Calculated properties

| compound | symmetry | case | method | remark | volume [Å³/atom] | observed |
|---|---|---|---|---|---|---|
| Ga₃NAs₂ | I-4m2 | - | PBEsol | - | 18.3 | - |
| Cu₂CoSiS₄ | I-42m | - | r²SCAN | not the ground state | 17.6 | volume = 17.87 Å³/atom (diffraction) |
| TiPdAl | P-62m | - | LDA | - | 14.8 | - |
| ordered Sn₀.₂Si₀.₈C | R3m | - | PBEsol | - | 11.4 | - |
| SnSe₂ | I-42d | - | PET-OMat-S+D3(BJ) (machine-learned potential) | doubtful: it relaxed to a cell whose proportions differ from the given one's by over 8% | 29.6 | SnSe2 (P-3m1): volume = 25.74 Å³/atom (diffraction) |
| Pb3SeTe2 | P-3m1 | - | r²SCAN | - | 33.0 | - |
| CaCo₂Ge₂ | I4/mmm | - | HSEsol | - | 15.4 | - |
| ordered TlCd₀.₅Zn₀.₅F₃ | P4/mmm | pressurized to 6 GPa | PBEsol | - | 14.5 | - |